| Crystal | Space group | measured | Theory | Result |
|---|---|---|---|---|
| GaP | - | transverse speed of sound = 3.75 km/s, Debye temperature = 444 K (from the low-temperature elastic constants, on a single crystal) | GFN1-xTB (tight binding) | transverse elastic wave velocity in the polycrystal 3.264 km s⁻¹; elastic-constant Debye temperature TD 382.4 K |
| ε-InAu3 | - | - | PET-MAD-S 1.6 (machine-learned potential) | heat of formation -0.13 eV atom⁻¹ |
| YInO3 | R32 | YInO3 (P63cm): band gap = 3.8 eV (powder, diffuse reflectance edge) | WC | calculated band gap Eg 2.61 eV |
| Zn2ScAu | Fm-3m | - | DFT (PBE) | heat of formation -0.46 eV atom⁻¹ |